Q: What does HSE06 give for CuCsC2 [P42/mmc, no. 131] (under uniaxial strain of -0.75% in the [110] direction)?
A: The calculated smallest direct gap is 2.855 eV.

Q: What does LDA give for V3Al [Pm-3n] (-0.75% uniaxial strain along [110])?
A: The density of states within about 0.2 eV of the Fermi level is 1.585 states/eV per atom and the largest spin moment on one atom is 0.000 μB.

Task: estimate the MACE-MPA-0 (machine-learned potential) result for CuTiB [Cmcm, no. 63] ((001) biaxial strain, ε = -0.75%).
Answer: lowest optical phonon at the zone centre (negative if imaginary) 141.0 cm⁻¹

Q: What does OFR2 give for NbSc2B6 [P6/mmm, no. 191]?
A: The formation energy is -0.93 eV per atom.

Q: What does HSE06+D3(BJ) give for ZrHf2S2Se4 [P3m1]?
A: The elastic constant C13 is 11.73 GPa, the elastic constant C33 is 57.92 GPa, the elastic constant C44 is 17.59 GPa and the Poisson's ratio (Hill average) is 0.206.

Q: What does SOGGA give for Au8TiTa [Cmmm, no. 65]?
A: The formation energy is -0.14 eV per atom.

Q: What does MS-PBEl give for Bi4ZrHf3Y4 [C2/m, no. 12] (remark: doubtful: it includes the strain energy of another functional's geometry)?
A: The formation energy is -0.58 eV per atom.

Q: What does r²SCAN give for GaFe7 [I4/mmm, no. 139] ((110) biaxial strain, ε = -1.5%)?
A: The density of states within about 0.2 eV of the Fermi level is 0.490 states/eV per atom, the spin polarisation near the Fermi level is -36.59 %, the largest spin moment on one atom is 2.703 μB, the energy relative to the unstrained cell is 1.649 meV/atom and the mean in-plane stress, positive in tension is -1.947 GPa.

Task: estimate the PBEsol result for GaHg2AgS4 [I-42m, no. 121] ((001) biaxial strain, ε = +1%).
Answer: energy relative to the unstrained cell 0.743 meV/atom and mean in-plane stress, positive in tension 0.513 GPa

Task: estimate the LDA (VWN) result for Cu3Au-type Ir3Nb ((001) biaxial strain, ε = +2.25%).
Answer: calculated band gap 0.00 eV

Task: estimate the PET-OMat-S+D3(BJ) (machine-learned potential) result for Mg2ZnI6 [C2/m] (on the lattice of Mg2CdI6) (remark: without LO-TO splitting).
Answer: highest zone-center phonon frequency 244 cm⁻¹

Task: estimate the PBEsol result for CaBaBO3F [P-6, no. 174].
Answer: bulk modulus 78 GPa

Task: estimate the HSE06 result for Sn3AuBa [I4mm, no. 107].
Answer: formation energy -0.54 eV per atom

Q: What does PBEsol give for BiInO3 [Pna21] (-1.2% biaxial strain in the (001) plane)?
A: The volume is 13.9 Å³ per atom.
When unstrained BiInO3 (Pna21) is measured, the volume is 13.99 Å³/atom (diffraction).

Q: What does GW (G0W0@PBE) give for B2PSb [P-4m2, no. 115]?
A: The calculated smallest direct gap is 1.184 eV.

Q: What does SG4 give for Al7Ru [Cmmm, no. 65]?
A: The density of states within about 0.2 eV of the Fermi level is 0.470 states/eV per atom.

Q: What does PET-OMAD-S (machine-learned potential) give for Ga4Pt3Ba [P4/mmm, no. 123]?
A: The volume is 19.5 Å³ per atom.

Q: What does HSE12s give for Pd2Ti2GeSi [R3m, no. 160]?
A: The calculated smallest direct gap is 1.498 eV.

Q: What does r²SCAN give for Pb3ZnTe4 [P-43m, no. 215] (remark: doubtful: the cell and its end members may not have kept one structure)?
A: The energy of mixing from ZnTe and PbTe in the F-43m structure is 49.13 meV/atom.

Q: What does MACE-MPA-0 (machine-learned potential) give for InSbTeO6 [P312, no. 149]?
A: The bulk modulus is 69 GPa.

Task: estimate the LDA result for Sn3Se4Te2 [P3m1, no. 156] (1 GPa) (remark: doubtful: it relaxed to a cell whose proportions differ from the given one's by over 8%).
Answer: density of states within about 0.2 eV of the Fermi level 0.399 states/eV per atom

Q: What does DD-PBE0+SOC give for BaS3 (barium trisulfide) [Aea2, no. 41] (under uniaxial strain of +2.4% in the [010] direction)?
A: The calculated smallest direct gap is 2.661 eV.
In the lab, BaS3 (P-421m) shows an optical gap of 2.6 eV (give or take 0.1, at room temperature, from a Tauc plot of transmittance, on a polycrystalline film).

Q: What does HSE06 give for ZnRu2V [P4/mmm, no. 123] (16 GPa) (remark: without LO-TO splitting)?
A: The highest zone-center phonon frequency is 322 cm⁻¹.

Q: What does r²SCAN give for indium orthovanadate-V ((100) biaxial strain, ε = -1.5%)?
A: The volume is 10.8 Å³ per atom.
When unstrained InVO4 (Cmcm) is measured, the volume is 13.53 Å³/atom (diffraction).